Calculated properties

| Compound | Space group | Case | Method | Remark | Result | experiment |
|---|---|---|---|---|---|---|
| hexagonal Na₆MnTe₄ | P6₃mc | ferromagnetic | DFT (PBEsol) | - | formation energy -0.8 eV/atom | - |
| hexagonal ScRuGe | P6̄2m | ε_biax = -1.2% in the (0001) plane | PET-OMat-S (machine-learned potential) | - | volume 16 Å³/atom | - |
| NiAs-type AuSn | - | uniaxial strain ∥ [112̄0]: +2% | LAK | doubtful | energy relative to the unstrained cell 0.939 meV/atom | - |
| cubic potassium hexachloromolybdate(IV) | Fm3̄m | - | DFT (PBEsol) | - | volume 26 Å³/atom | volume = 26.55 Å³/atom (diffraction) |
| rhombohedral HZO | R3̄m | P = 4.5 GPa | SCAN | - | calculated smallest direct gap 4.175 eV | - |
| trigonal AlInAs₂ | P3̄m1 | - | DFT-LDA | - | volume 24 Å³/atom | - |
| tetragonal TaMoC₂ | P4/mmm | - | PET-MAD-S 1.6 (machine-learned potential) | - | lowest optical phonon at the zone centre (negative if imaginary) -133.5 cm⁻¹ | - |
| tetragonal TiSiC₂ | P4̄m2 | - | DFT (PBE) | - | calculated smallest direct gap 0.393 eV | - |
| orthorhombic TaNbP₂ | Pmm2 | uniaxial strain ∥ [010]: -1% | DFT (PBEsol) | - | volume 15 Å³/atom | - |
| tetragonal strontium peroxide | I4/mmm | - | revPBE | - | formation energy -2.0 eV/atom | formation enthalpy = -633.4 kJ/mol, or -2.188 eV/atom (298 K) |
| rhombohedral RuCoSi₄ | R3̄m | P = 10 GPa | DFT (r2SCAN) | - | volume 13 Å³/atom | - |
| wurtzite CdSe | P63mc | - | DFT (r2SCAN) | - | melting point 1446 K | melting point = 1512 K (hexagonal, point group 6mm, single crystal) |